Calculated properties

- tetragonal InAgNi2 (space group P4/mmm): HSE12s atomic volume 14 Å³/atom
- half-Heusler SnPtZr, +1.5% uniaxial strain along [001]: r2SCAN atomic volume 22 Å³/atom
- sodalite-type Mg4P6N12S: PBEsol atomic volume 12 Å³/atom; vs experiment: volume 12.37 Å³/atom (diffraction)
- orthorhombic GeSi7 (space group Pmm2), +3% uniaxial strain along [001]: r2SCAN atomic volume 21 Å³/atom
- orthorhombic GaFe (space group Cmcm): r2SCAN (remark: not the ground state) atomic volume 13 Å³/atom; vs experiment: GaFe (R-3m): volume 13.33 Å³/atom (diffraction)
- monoclinic Pb2YSbO6 (space group C2/m): r²SCAN+rVV10 atomic volume 14 Å³/atom; vs experiment: Pb2YSbO6 (C2/c): volume 14.33 Å³/atom (300 K, diffraction)
- β-beryllium monoxide: r2SCAN atomic volume 7 Å³/atom; vs experiment: volume 6.97 Å³/atom (diffraction)
- hexagonal Zr4N2TeSe (space group P-6m2): r2SCAN atomic volume 17 Å³/atom